Simulation summary

EAM (force field) predicts that tetragonal Zr2Cu has a volume of 19.8 Å³ per atom. As measured, it has a volume of 19.33 Å³/atom (diffraction).
MACE-MPA-0 (machine-learned potential) predicts that TiAuCuIn [F-43m] has a volume of 17.0 Å³ per atom.
PBEsol predicts that HfVAu4 [P4/mmm] has a volume of 17.0 Å³ per atom.
HSE06 gives Cs2AlHF4 [P4/mmm] a volume of 21.0 Å³ per atom.